Computed values

At the DFT-r2SCAN level, Lu2AlSi2 [Immm] shows an atomic volume of 18.9 Å^3/atom. As measured, it has a volume of 19.07 Å³/atom (diffraction).
According to HSE06+D3, Ar [Pm-3n] (at 1.5 GPa) (remark: doubtful: two programs disagree under rVV10) has a softest optical mode frequency at q = 0 (negative if unstable) of 44.57 cm^-1.
According to rVV10, Ge2STe [R3m] (at 2 GPa) (remark: without LO-TO splitting) has a maximum zone-center phonon frequency (no LO-TO splitting) of 214 cm^-1.
At the GW (G0W0 from PBE) level, AlB₂PAs₂ [Imm2, orthorhombic] (under uniaxial strain of +2% in the [010] direction, other dimensions fixed) shows a calculated energy gap of 1.23 eV.
According to DFT-PBEsol, BaVZnF₆ [P312, trigonal] (remark: without LO-TO splitting) has a maximum zone-center phonon frequency (no LO-TO splitting) of 427 cm^-1.
According to DFT (LDA), Y4As3Sb [Cmmm] has an atomic volume of 24.4 Å^3/atom.
At the PBE0-1/3+SOC level, Ge3Sn2SeTe4 [I4mm] (remark: doubtful) shows a calculated lowest direct bandgap of 0.984 eV.
According to DFT-r2SCAN, ordered PbSnSe₁.₅Te₀.₅ [Pmmm, orthorhombic] has a unit cell dimension a of 4.364 Å, a b-axis length of 6.232 Å, a cell length c of 8.721 Å, a crystal density of 7.116 g/cc, a ⟨dNN⟩ of 3.059 Å and an average distance between Se and its 6 nearest neighbours of 3.079 Å.
According to DFT-r2SCAN, Sc₃CuGa₅ [P-62m, hexagonal] has a crystal density of 5.943 g/cc, a ⟨dNN⟩ of 2.623 Å, a unit cell dimension a of 6.623 Å, a cell length c of 4.024 Å and a Cu-site bond length averaged over the 9 nearest neighbours of 2.630 Å.
According to r2SCAN+rVV10, ReSTe [P-6m2, hexagonal] has a ΔHf of -0.06 eV/atom.
According to DFT-r2SCAN, Ti₂Pt₃ [C2/m, monoclinic] has an electronic density of states near the Fermi level (within about 0.2 eV) of 0.802 states/eV per atom, an intraband plasma frequency ωp (isotropic average) of 3.171 eV and a directionally averaged resistivity–mean free path product of 13.77 10⁻¹⁶ Ω m².
At the r2SCAN+rVV10 level, CdRh₂In [R-3m, rhombohedral] (at the lattice parameters of MnRh₂In) shows an electronic density of states near the Fermi level (within about 0.4 eV) of 0.320 states/eV per atom.
At the DFT-PBEsol level, ordered Cs₀.₅Li₀.₅I [P4/nmm, tetragonal] (under uniaxial strain of +3% in the [001] direction, other dimensions fixed) shows an elastic strain energy of 2.429 meV/atom and a uniaxial stress (tension positive) of 0.611 GPa.
At the PET-OMAD-S (machine-learned potential) level, YScO₄ [Cm, monoclinic] shows an atomic volume of 11.5 Å^3/atom.
According to Tersoff (force field), ordered Ge₀.₂₅Si₀.₇₅ [P2/m, monoclinic] (biaxial ε∥ = -1%, (010) plane) (remark: without LO-TO splitting) has a maximum zone-center phonon frequency (no LO-TO splitting) of 541 cm^-1. Experimentally, Ge0.25Si0.75 (diamond-type random alloy, Fd-3m) has a highest zone-centre phonon of 502 cm⁻¹ (film, 300 K, Raman scattering).
According to PET-OMat-S (machine-learned potential), HfMoNi₂Ge₄ [P4mm, tetragonal] (remark: without LO-TO splitting) has a maximum zone-center phonon frequency (no LO-TO splitting) of 270 cm^-1.